DFT results

With GGA-PBEsol, we obtain for sodium calcium tantalum nitride (NaCa3Ta4N8) (R-3m) (+0.75% [11-20] uniaxial strain) a calculated VBM–CBM gap of 0.00 eV.
With PET-OMat-S (machine-learned potential), we obtain for WN (P63/mmc) a volume of 10.2 Å³/atom. In experiments on WN (P-6m2), the volume is 10.23 Å³/atom (diffraction).